First-principles data

YSn₂ in Cmcm, No. 63 by MACE-MPA-0 (machine-learned potential) → ΔE_f -0.62 eV atom⁻¹ [expt.: formation enthalpy -194.5 kJ/mol (direct isoperibol calorimetry)]
double perovskite strontium copper tungstate by GGA-PBEsol → ΔE_f -2.30 eV atom⁻¹
Mg₂SnO₄ (magnesium orthostannate) in P3̄m1, No. 164 by GGA-PBEsol → ΔE_f -2.18 eV atom⁻¹
Zr₂Ti₂B₃ in C2/m, No. 12 by PET-OMat-S (machine-learned potential) → ΔE_f -0.34 eV atom⁻¹
V₂MoTiN₄ in P6̄m2, No. 187 by HSE → ΔE_f -1.02 eV atom⁻¹
LuTaO4 in I41/amd by vdW-DF-C09 (remark: doubtful: it includes the strain energy of another functional's geometry) → ΔE_f -3.31 eV atom⁻¹
Nb5In11 in P4mm by mBEEF (remark: doubtful: it includes the strain energy of another functional's geometry) → ΔE_f 0.03 eV atom⁻¹
Pt₅Se₈Te₂ in P3m1, No. 156 by rMS-RPBEl (remark: doubtful: it includes the strain energy of another functional's geometry) → ΔE_f -0.31 eV atom⁻¹
Pb2ScBiO6 in Fm-3m by HSE → ΔE_f -1.59 eV atom⁻¹
CsHg₂GaTe₄ in I222, No. 23 by PBEsol+D3(BJ) (remark: doubtful: it relaxed to a cell whose proportions differ from the given one's by over 8%) → ΔE_f -0.35 eV atom⁻¹
TiVPd₄ in C2/m, No. 12 by r²SCAN → ΔE_f -0.45 eV atom⁻¹
BeZn3Te3S in R3m by r²SCAN → ΔE_f -0.60 eV atom⁻¹
Ti₂Se in P6₃/mmc, No. 194 by r²SCAN → ΔE_f -0.82 eV atom⁻¹
ScBiO3 in P-3m1 by MACE-MPA-0 (machine-learned potential) → ΔE_f -2.37 eV atom⁻¹
Tl₅AgO₂Te in P4/mmm, No. 123 by DFT-LDA (remark: doubtful: it includes the strain energy of another functional's geometry) → ΔE_f -0.23 eV atom⁻¹
Ni₅SnAs₂ in Immm, No. 71 by optB86b-vdW (remark: doubtful: it includes the strain energy of another functional's geometry) → ΔE_f -0.25 eV atom⁻¹
Al₄SnSiTe₂ in I4̄, No. 82 by PET-OMat-S (machine-learned potential) → ΔE_f -0.12 eV atom⁻¹
Cd₂Al₃GaS₈ in C2, No. 5 by mBEEF (remark: doubtful: it includes the strain energy of another functional's geometry) → ΔE_f -1.06 eV atom⁻¹
InGeP in Cm, No. 8 by HSE (remark: doubtful: it includes the strain energy of another functional's geometry) → ΔE_f 0.18 eV atom⁻¹
Sr₂CN₂H₂ in P3̄m1, No. 164 by r²SCAN → ΔE_f -0.86 eV atom⁻¹
Cs₂TlBiCl₆ in Fm3̄m, No. 225 by PET-OMAD-S+D3(BJ) (machine-learned potential) → ΔE_f -1.53 eV atom⁻¹
CeZrSbO₆ in P312, No. 149 by GGA-PBEsol → ΔE_f -2.70 eV atom⁻¹
Ti₂W₂N₃ in I4/mmm, No. 139 by SOGGA → ΔE_f -1.18 eV atom⁻¹
Pd5CuAg4 in P4/mmm by r²SCAN → ΔE_f -0.07 eV atom⁻¹
SnPbTi₂O₆ in Amm2, No. 38 by MACE-MPA-0 (machine-learned potential) → ΔE_f -2.44 eV atom⁻¹
Sn3Ge3Si2 in R3m by HSE (remark: doubtful: it includes the strain energy of another functional's geometry) → ΔE_f 0.16 eV atom⁻¹
Pt₅PbGe in P4/mmm, No. 123 by r2SCAN-L → ΔE_f -0.24 eV atom⁻¹
Ga₄NP₂As in P3m1, No. 156 by optPBE-vdW → ΔE_f -0.23 eV atom⁻¹
Pb₂ZrSnO₆ in Pmm2, No. 25 by SevenNet-l3i5 (machine-learned potential) → ΔE_f -1.91 eV atom⁻¹
CsScCdCl₆ in P312, No. 149 by r²SCAN → ΔE_f -2.07 eV atom⁻¹
HfTaV₂O₈ in C2/m, No. 12 by GGA-PBEsol → ΔE_f -2.82 eV atom⁻¹
V2Pt3Zn in P4/mmm by WC (remark: doubtful: it includes the strain energy of another functional's geometry) → ΔE_f -0.60 eV atom⁻¹